Simulation summary

Crystal  Symmetry  Case  Functional  Calculated energy band gap [eV]  measured
Y-Ni-In compound Y$_{3}$NiIn$_{5}$  P$\bar{6}$2m, No. 189  -  HSE  0.0  -
CaRb$_{2}$Cl$_{2}$I$_{2}$  I4/mmm, No. 139  (1 0 0)-oriented surface, 8.0 Å thick film  HSE  4.4  -
Y-Sc-In compound Y$_{2}$ScIn$_{2}$  P4/mbm, No. 127  (1 0 0)-oriented surface, 3.9 Å thick film  HSE  0.0  -
Cr-Ir compound CrIr$_{5}$  Cmmm, No. 65  (0 1 0)-oriented surface, 17.0 Å thick film  HSE  0.0  -
Ni-Cu-Al compound Ni$_{2}$CuAl$_{5}$  R3m, No. 160  (11$\bar{2}$0)-oriented surface, 4.2 Å thick film  HSE03  0.0  -
Hf$_{2}$TiTe$_{6}$ (hafnium titanium telluride)  R$\bar{3}$, No. 148  sheet, 1L nanosheet  HSE06+D3(BJ)  0.0  -
Hf-Mn-Rh compound Hf$_{5}$MnRh$_{4}$  P4/mmm, No. 123  (1 0 1)-oriented surface, 9.4 Å thick film  LDA  0.0  -
PtS2  Fd-3m  (001) surface, 12.5 Å film  TPSS  0.2  bulk PtS2 (P-3m1): band gap 0.7 eV (powder, quoted from Hulliger)
CoPSe  P2$_{1}$/c, No. 14  (1 0 0)-oriented surface, 5.5 Å thick film  GGA-PBEsol  0.0  -
Cu-Al compound Cu$_{5}$Al$_{4}$  I4/mmm, No. 139  (1 1 0)-oriented surface, 11.1 Å thick film  HISS  0.0  -
V-Pt compound V$_{2}$Pt$_{3}$  I4/mmm, No. 139  (1 1 0)-oriented surface, 7.6 Å thick film  HSEsol  0.0  -
Sr-Ca-Ag compound SrCaAg$_{3}$  Cmcm, No. 63  (0 0 1)-oriented surface, 9.3 Å thick film  HSE  0.0  -